Simulation summary

[r²SCAN] OsAsP (Pmn21, no. 31): shear modulus of elasticity = 150 GPa, elastic modulus (E) = 360 GPa
[HSE] Nb2Sr3O8 (R-3m, no. 166): calculated direct band gap = 5.89 eV
[r²SCAN] YZr3N5 (Cm), (010) surface: E_surf = 2.2 J m-2
[r²SCAN] Re4NbTa3 (I4/mmm, no. 139): total magnetic moment per atom = 0.0 μ_B/atom
[r2SCAN+rVV10] Bi4Pb3Pd3 (Fmmm, no. 69): shear modulus of elasticity = 15 GPa, elastic modulus (E) = 41 GPa
[r2SCANh] TlGa26As27 (F-43m): calculated bandgap energy = 1.4 eV
[r²SCAN] Cu15O16 (C2/m, no. 12): total magnetic moment per atom = 0.0 μ_B/atom
[r²SCAN] AuV3B5 (P-3m1, no. 164): formation energy from the elements = -0.7 eV atom⁻¹
[HSE] BGSe (Pmn21, no. 31): calculated bandgap energy = 2.7 eV [experimental value: BaGa4Se7 (Pc): band gap = 2.73 eV]
[r2SCAN+D4] rhombohedral graphite (C) (R-3m), (0001) surface: electron work function = 4.3 eV [experimental value: C (graphite (HOPG), P63/mmc): work function = 4.56 eV ((0001) face, UPS secondary electron cut-off)]
[r²SCAN] NiMg4Cu4O9 (C2/m, no. 12), (40-1) surface: E_surf = 0.9 J m-2
[r²SCAN] Ta15C14 (Immm, no. 71): shear modulus of elasticity = 209 GPa, elastic modulus (E) = 515 GPa